Simulation summary

K4Pd2GeSi9S24 (P4/n) / HSE06 / theoretical bandgap energy: 2.7 eV
Ta$_3$IrLa$_2$O$_{12}$ (#4) / G₀W₀@r²SCAN (with r²SCAN's spin-orbit coupling added) / smallest direct bandgap in single-shot GW (G₀W₀) with spin–orbit effects: 3.18 eV / theoretical energy of the minimum direct gap above E$_g$ in G₀W₀ with SO coupling: 0.16 eV
Mg2Sc2Zr2N3 (P-3m1) / r2SCAN / mean atomic volume: 15 A^3/atom
zinc-blende BeSe (F-43m) / HSE06 / theoretical minimum vertical gap between the valence and conduction bands: 5.44 eV [measured: smallest direct gap = 5.5 eV (zincblende, direct gap at zone centre)]
Al$_3$Hf$_4$Ge$_5$ (#25) / r2SCAN / formation energy per atom: -0.5 eV/atom
MgHfN2 (I41/amd) / r2SCAN / formation energy per atom: -1.7 eV/atom
MoTa$_3$S$_8$ (#8) / r²SCAN+rVV10 / sliding energy barrier: 1.75 meV/Å^2 / energy barrier for interlayer sliding at the more resistant gap if two exist: 1.75 meV/Å^2
Ce$_4$Si$_3$ (#220) / the free ion's multiplets / free-ion μ$_{eff}$ of the f ion at room temperature: 2.6 μB
WO3 (P63cm) / HSE06 / mean atomic volume: 15 A^3/atom [measured: WO3 (P21/c): volume = 13.24 Å³/atom (diffraction)]
VAl$_2$CoO$_6$ (#146) / r2SCAN / calculated density: 4.70 g cm⁻³ / energy relative to competing phases: 65 meV atom⁻¹ / cohesive energy of the solid: 5.99 eV/atom
yttrium sesquiselenide (#62) / HSE06 / theoretical minimum vertical gap between the valence and conduction bands: 1.05 eV / theoretical E$_g$^SOC: 0.98 eV
trigonal SiCH2 (P3m1) / r2SCAN / ε$_{elec}$ from r2SCAN: 3.60
TcSi$_{23}$O$_{48}$ (#5) / PBE0 / calculated density: 2.62 g cm⁻³ / energy relative to competing phases: 49 meV atom⁻¹
Sn$_2$GaBiO$_8$ (#71) / r2SCAN / mean atomic volume: 12 A^3/atom
TlNa$_{14}$ (#136), (1 0 1)-oriented surface / r2SCAN / WF: 2.7 eV
Heusler ZnNi$_2$Ge, interstitial hydrogen atom / r2SCAN / single-atom hydrogen binding energy in the host: -0.71 eV / lattice volume expansion due to a single hydrogen interstitial: 14.0 Å^3 / net spin moment change of the simulation cell after inserting one hydrogen atom: 0.00 μB